Calculated properties

PET-OMAD-S (machine-learned potential) gives MgAg₆Cl₈ (Fm3̄m) (-0.8% (110) biaxial strain) a V/N of 21.2 Å³ per atom.
DFT-r2SCAN gives AlBN2 (R3m) a V/N of 8.2 Å³ per atom.
As measured, MnFeAs (P-62m) has a volume of 13.38 Å³/atom (diffraction). PET-OMat-S (machine-learned potential) predicts that MnFeAs (P6̄2m) has a V/N of 13.1 Å³ per atom.
DFT-r2SCAN gives Al₂Hf₂O₇ (C2/m) a V/N of 12.2 Å³ per atom.
Experimentally, unstrained ZnTe (F-43m) has a volume of 28.08 Å³/atom (diffraction). DFT-PBEsol gives ZnTe (+1% (001) biaxial strain) a V/N of 28.1 Å³ per atom.
DFT-PBEsol predicts that Ca₂LaCP (P4mm) (pressure: 6 GPa) has a V/N of 21.2 Å³ per atom.
PET-MAD-S 1.6 (machine-learned potential) gives NbSi₂C₃ (P3m1) a V/N of 11.6 Å³ per atom.
DFT-PBEsol predicts that spinel Sn₃N₄ (pressure: 12 GPa) has a V/N of 12.4 Å³ per atom.
Experiment gives AgAsSe2 (R-3m) a volume of 22.54 Å³/atom (diffraction). DFT-r2SCAN gives AgAsSe₂ (R3̄m) a V/N of 21.4 Å³ per atom.
DFT-PBEsol gives GeSi2O6 (C2/c) a V/N of 11.0 Å³ per atom.
SevenNet-l3i5 (machine-learned potential) gives GaIn₃Sb₄ (Amm2) a V/N of 35.0 Å³ per atom.
DFT-PBE gives RuNiSi₂ (Pmn2₁) a V/N of 13.0 Å³ per atom.
As measured, unstrained LiNbO3 (R3c) has a volume of 10.62 Å³/atom (300 K, diffraction). DFT-PBE gives ferroelectric LiNbO3 (R3c) (-2.4% biaxial strain in the (11-20) plane) a V/N of 10.5 Å³ per atom.
In the lab, Ag3Sb (Pmm2) shows a volume of 18.93 Å³/atom (diffraction). PET-OMAD-S (machine-learned potential) gives Ag₃Sb (P6₃/mmc) a V/N of 20.3 Å³ per atom.
rev-vdW-DF2 gives Sc₂Ge₂Te₅ (P3̄m1) (+4.5% (0001) biaxial strain) a V/N of 30.1 Å³ per atom.
r²SCAN+D3(BJ) predicts that Mo4S7Se (Cm) (+0.5% uniaxial strain along [010]) has a V/N of 18.2 Å³ per atom.